Simulation summary

crystal  symmetry  case  functional  remark  result  lab value
V$_{5}$Te$_{8}$  C2/m  -  N12  -  calculated bandgap 0.00 eV  -
Ni$_{2}$Pt$_{2}$Co$_{3}$Mn  P$\bar{4}$m2  -  LDA  -  orbital moment m$_{orb}$ of the most strongly magnetic element 0.057 Bohr magnetons; isotropic Poisson ratio (VRH) 0.276; polycrystalline longitudinal sound velocity 5.277 km/s; aggregate shear-wave velocity V$_{S}$ 2.936 km/s; Θ$_{D}$ (elastic) 431.6 K  -
Al$_{4}$Ti$_{5}$  I4/mmm  -  PBEsol  -  average DOS within approximately ±0.2 eV of the Fermi level 0.624 states/eV per atom  -
PbO$_{2}$  Pnma  +0.75% (010) biaxial strain  HSE06  doubtful  calculated direct gap E$_{g}$,dir 0.640 eV  -
Nb$_{2}$CaKO$_{6}$  Cmmm  -  SCAN  doubtful: it includes the strain energy of another functional's geometry  ΔH$_{f}$ -2.88 eV atom⁻¹  -
WMoV$_{9}$  Cm  pressure: 3 GPa  PBEsol  -  average DOS within approximately ±0.4 eV of the Fermi level 1.328 states/eV per atom  -
ZnAu$_{4}$Zr$_{2}$Y  R$\bar{3}$m  -  TM  -  average DOS within approximately ±0.2 eV of the Fermi level 0.721 states/eV per atom  -
ordered GeSe$_{0.75}$Te$_{0.25}$  Pm  -0.8% [010] uniaxial strain  rSCAN  -  effective mass of electrons 0.28 m_0  -
Ta$_{6}$VZr$_{3}$Si$_{8}$  P1  -  r2SCAN  -  average DOS within approximately ±0.4 eV of the Fermi level 0.398 states/eV per atom; spin polarization ratio near the Fermi energy 26.28 %  -
Ba$_{4}$AsTe$_{2}$I  I4/mmm  in the unit cell of Ba$_{4}$SbTe$_{2}$I  GW (G₀W₀@r²SCAN)  -  calculated bandgap 1.77 eV  -
Mg8SeTe7  Pmm2  +4.5% uniaxial strain along [010], other dimensions held  r2SCAN  -  effective mass of electrons 0.21 m_0  -
Ni$_{2}$Ag$_{7}$  Fmmm  -  PBEsol  -  average volume per atom 15.2 Å3/atom  -
MoW$_{2}$SiC$_{4}$  P3m1  -1% (0001) biaxial strain  r2SCAN  -  strain component in the direction normal to (0001) 0.755 %  -
Cu$_{4}$Ag$_{3}$Rh  P2/m  +2.4% (001) biaxial strain  HSE06  -  calculated bandgap 0.00 eV  -
SnGeBi$_{4}$Se$_{8}$  -  free-standing 2D crystal  PBEsol  -  calculated bandgap 0.00 eV  -
Zr$_{7}$HfC$_{4}$P  R3m  -  MACE-MPA-0 (machine-learned potential)  -  polycrystalline shear modulus in the Voigt-Reuss-Hill approximation 57.11 GPa; E$_{VRH}$ 146.7 GPa; stiffness matrix element C11 261.3 GPa; stiffness matrix element C12 85.01 GPa; stiffness matrix element C13 65.37 GPa; stiffness matrix element C33 130.5 GPa  -
TlAgSe  P4/nmm  -  LDA  without LO-TO splitting  ω$_{max}$(Γ) 149 cm⁻¹  -
CH7Al3O  P-1  on the lattice of CH7Ga3O  DD-r²SCANH  -  calculated direct gap E$_{g}$,dir 4.176 eV  -
MgZnSe2  P4/mmm  -  WC  -  average volume per atom 19.4 Å3/atom  -
CoNiW2P4  P-3m1  at 4.5 GPa  LDA  -  calculated bandgap 0.00 eV  -
Sc$_{3}$SbIn$_{2}$F$_{14}$  Imm2  pressure: 15 GPa  HSE06  -  calculated bandgap 4.41 eV  -
ilmenite-type NbLiO$_{3}$  -  +2.25% [1$\bar{1}$00] uniaxial strain  mBEEF  doubtful  effective mass of electrons 2.28 m_0  -
Pb$_{3}$Ti$_{5}$  P6$_{3}$/mcm  +2.4% [0001] uniaxial strain  r2SCAN  -  average volume per atom 20.3 Å3/atom  -
Ag$_{3}$PtSc$_{4}$  P4/mmm  -  PET-OMAD-S (machine-learned potential)  -  stiffness matrix element C44 53.51 GPa; isotropic Poisson ratio (VRH) 0.332; polycrystalline longitudinal sound velocity 4.309 km/s; aggregate shear-wave velocity V$_{S}$ 2.161 km/s; Θ$_{D}$ (elastic) 271.5 K  -
ordered In$_{0.5}$Ga$_{0.5}$Sb  P3m1  -  PBEsol  -  B$_{0}$ 46 GPa  -
Ir$_{5}$Ca  P6/mmm  -  PBEsol  -  average DOS within approximately ±0.2 eV of the Fermi level 1.422 states/eV per atom  -
Cd$_{2}$GeO$_{4}$  I4/mmm  in the unit cell of Pb$_{2}$GeO$_{4}$  PBEsol  -  calculated bandgap 0.00 eV  unstrained Cd2GeO4 (Pnma): optical gap = 3.15 eV (taken as an indirect transition, at an unstated temperature, from photoelectrolysis spectra)
Ni$_{3}$VTi$_{2}$  R$\bar{3}$m  -2% [1$\bar{1}$00] uniaxial strain  PET-MAD-S 1.6 (machine-learned potential)  -  total energy per atom referenced to zero strain 4.102 meV atom⁻¹; stress along the uniaxial loading direction (positive for tension) -5.096 GPa  -
C2H5F6N2As  P21/c  -  HSE06+D3  -  calculated direct gap E$_{g}$,dir 7.659 eV  -
Cr$_{3}$C$_{2}$  Cmcm  -  PBEsol  -  average DOS within approximately ±0.2 eV of the Fermi level 0.719 states/eV per atom  -
4Hb-TaS$_{2}$  -  +1.5% [1$\bar{1}$00] uniaxial strain  rev-vdW-DF2  -  average DOS within approximately ±0.4 eV of the Fermi level 0.533 states/eV per atom; total energy per atom referenced to zero strain 2.258 meV atom⁻¹; stress along the uniaxial loading direction (positive for tension) 2.570 GPa  -
B$_{7}$N$_{4}$P$_{3}$  I$\bar{4}$m2  +2% [100] uniaxial strain  HSE06  -  lattice constant c 27.86 Å; ρ 3.269 g/cc; mean nearest-neighbor separation 1.724 Å; shortest B nearest-neighbour distance 1.645 Å; d$_{max}$ from B to its first coordination shell 1.861 Å; average transverse strain -0.278 %  -